- Al5SbAs4 (space group Imm2): r2SCAN+rVV10 average volume per atom 23.9 Å³/atom
- La₄O₄SeS (space group P3̄m1, #164): DFT-r2SCAN ε∞ (r2SCAN) 5.02
- double perovskite Ba₂YSbO₆ (space group Fm3̄m, #225): r2SCAN+rVV10 volumetric mass density 6.50 g cm⁻³, E_hull (compound itself excluded from the hull) -122 meV/atom, E_coh 5.90 eV atom⁻¹
- CaZn2P2 (space group P-3m1): r2SCAN+rVV10 magnetization M 0.00 μB/atom
- Bi₂S₃ (space group P3̄m1, #164), temperature: 300, bands: hse06, carriers: electrons, doping: 19: strained cells' stresses (r2SCAN+D4) AMSET input longitudinal modulus 58 GPa
- KHg(CN)₂I (space group Cmcm, #63): r2SCAN+rVV10 volumetric mass density 4.15 g cm⁻³, E_hull (compound itself excluded from the hull) 368 meV/atom, E_coh 4.15 eV atom⁻¹
- Li2Se (space group Pnma): DFT-r2SCAN TD-DFT reflectivity R at λ = 58.4 nm 2.8 %, TD-DFT reflectivity R at λ = 30.4 nm 0.08 %, inverse absorption coefficient α⁻¹ at 58.4 nm from time-dependent density functional theory 39.5 nm, inverse absorption coefficient α⁻¹ at 30.4 nm from time-dependent density functional theory 417.3 nm, 1/e absorption depth at 30.4 nm normalised to that at 58.4 nm 10.6
- Li₂Mo₃S₄ (space group R3̄, #148): B3LYP theoretical band gap Eg 2.67 eV
- HgCd3Te2Se2 (space group C2/m): DFT-r2SCAN magnetization M 0.00 μB/atom
- Cs3Bi2Br9 (space group P-3m1): r2SCAN+rVV10 ε(0) 9.5 [experimental value: static permittivity 11.75 (single crystal)]
- TiAl3-type TaPd₃: r2SCAN, for the best-conducting or the mean polarisation (remark: above a zero of ε1 at 0.79 eV that is too damped to count) lowest plasmon excitation energy (polarization-averaged or polarized along the best-conducting direction) 9.96 eV
- Li₂NiN (space group P6/mmm, #191): r2SCAN+rVV10 transparency bandwidth above the lowest plasmon energy 0.00 eV, hyperbolic bandwidth 0.61 eV, C* (CIE L*C*h) 4, CIELAB L* 74, red–green coordinate a* -1, b* 4
- Cs₂BeSiS₄ (space group C2, #5): r2SCAN+rVV10 theoretical smallest direct gap 4.11 eV
- wurtzite MgSe (space group P63mc): r2SCAN+rVV10 κ-weighted median phonon MFP (r2SCAN, BTE, 300 K) 80.8 nm, Tr(κL)/3 of the isotopically pure material at 300 K (BTE, r2SCAN functional) 25.57 W m-1 K-1, r2SCAN BTE 4ph share of heat-carrying phonon scattering at T = 300 K 19 %, largest principal value of the r2SCAN BTE lattice thermal conductivity tensor at 300 K 26.09 W m-1 K-1
- RbTl2Cr3O12 (space group C2/m): DFT-r2SCAN optical dielectric constant 3.81
- BaPtSe₂ (space group P4/mbm, #127): DFT-r2SCAN formation energy from the elements -1.37 eV atom⁻¹